{"compound": "Sn2ZrS4Te2", "space_group": "P3m1", "method": "r2SCAN+rVV10", "density of states within about 0.2 eV of the Fermi level [states/eV per atom]": 0.176, "shear modulus (Hill average) [GPa]": 17.42, "Young's modulus (Hill average) [GPa]": 44.22, "elastic constant C11 [GPa]": 100.1, "elastic constant C12 [GPa]": 33.38, "elastic constant C13 [GPa]": 11.75}
{"compound": "Fe2AlB2", "space_group": "Cmmm", "method": "LDA", "density of states within about 0.2 eV of the Fermi level [states/eV per atom]": 0.603, "spin polarisation near the Fermi level [%]": -14.49, "largest spin moment on one atom [μB]": 1.161, "observed": "ordered moment 1.4 μB (orthorhombic AlFe2B2 type, for Fe, neutron powder diffraction)"}